Computed values

* tetragonal PtW in P4/nmm: HSE06 hybrid DFT mean atomic volume 15 Å³/atom
* tetragonal ZnPdMg5 in P4/mmm: r2SCAN+SOC mean atomic volume 20 Å³/atom
* rhombohedral InRbS2 in R-3m: r2SCAN meta-GGA mean atomic volume 25 Å³/atom; vs measured: InRbS2 (C2/c): volume = 29.33 Å³/atom (diffraction)
* orthorhombic CdGePBi in I2_12_12_1: HSE06 hybrid DFT mean atomic volume 28 Å³/atom
* monoclinic SnNa2MgSSe3 in Cm: GGA-PBEsol mean atomic volume 29 Å³/atom
* rhombohedral GaHf2N in R3m, pressurized to 5 GPa: r2SCAN meta-GGA mean atomic volume 15 Å³/atom
* Pd2PtSn in P4/mmm, -4.5% biaxial strain in the (001) plane: MS-B86bl mean atomic volume 15 Å³/atom
* β-selenious anhydride, -0.8% biaxial strain parallel to (001): PET-OMat-S+D3(BJ) (machine-learned potential) mean atomic volume 15 Å³/atom; vs measured: unstrained SeO2 (P42/mbc): volume = 14.75 Å³/atom (286 K, diffraction)
* cubic mercury(II) telluride in F-43m: MS2 mean atomic volume 34 Å³/atom; vs measured: volume = 33.70 Å³/atom (diffraction)
* GeSiO4 in Cmmm, -0.8% biaxial strain in the (010) plane: WC mean atomic volume 9 Å³/atom
* triclinic HgAuAgSiSeTe3 in P1: PET-OMAD-S (machine-learned potential) mean atomic volume 28 Å³/atom
* Cr3Si-type SnMo3: TM mean atomic volume 16 Å³/atom
* rhombohedral SnCdS2 in R-3m: vdW-DF-C09 mean atomic volume 22 Å³/atom
* AlBN2 in Pmc21: PET-OMAD-S (machine-learned potential) mean atomic volume 8 Å³/atom
* hexagonal PtPdGe in P6_3mc: optB88-vdW mean atomic volume 17 Å³/atom
* orthorhombic ordered Hf0.5Zr0.5B2 in Pmmm: SevenNet-l3i5 (machine-learned potential) mean atomic volume 10 Å³/atom
* rhombohedral CuPdSr2 in R3m, -3% biaxial strain parallel to (11-20): r2SCAN+SOC mean atomic volume 31 Å³/atom
* cubic calcium metagermanate perovskite: AFQMC mean atomic volume 10 Å³/atom; vs measured: CaGeO3 (Pnma): volume = 10.32 Å³/atom (diffraction)
* tetragonal Ag3Cu3NbTa in P4mm: r2SCAN meta-GGA mean atomic volume 15 Å³/atom
* cubic RuMn2Si in F-43m: HSE06 hybrid DFT mean atomic volume 14 Å³/atom
* trigonal Sr2CN2F2 in P-3m1: r2SCAN meta-GGA mean atomic volume 17 Å³/atom
* AuCrO2 in R-3m: r2SCAN meta-GGA (remark: not the ground state) mean atomic volume 12 Å³/atom
* PbF2 in Fm-3m: r2SCAN meta-GGA mean atomic volume 17 Å³/atom; vs measured: volume = 17.46 Å³/atom (diffraction)
* tetragonal BiMgPbH in P4/nmm: HSE06 hybrid DFT mean atomic volume 23 Å³/atom
* cubic GaLiGe in F-43m: OFR2 mean atomic volume 17 Å³/atom; vs measured: GaLiGe (P63mc): volume = 17.07 Å³/atom (diffraction)
* tetragonal GaPdLa2 in P4/mmm: WC mean atomic volume 25 Å³/atom
* K2BaMo2O8 in R-3m: HISS mean atomic volume 17 Å³/atom
* Na3N in Pm-3m: MACE-MPA-0 (machine-learned potential) mean atomic volume 27 Å³/atom; vs measured: volume = 26.37 Å³/atom (293 K, diffraction)
* orthorhombic silicon ditelluride in Ibam, pressurized to 6 GPa: r2SCAN+D4 mean atomic volume 27 Å³/atom
* hexagonal CuSrAs in P6_3/mmc: GGA-PBEsol mean atomic volume 22 Å³/atom
* rhombohedral PtPd2Te6 in R-3: PET-OMAD-S (machine-learned potential) mean atomic volume 24 Å³/atom
* chalcopyrite silver indium ditelluride: PBEsol+D3(BJ) mean atomic volume 32 Å³/atom; vs measured: volume = 33.02 Å³/atom (diffraction)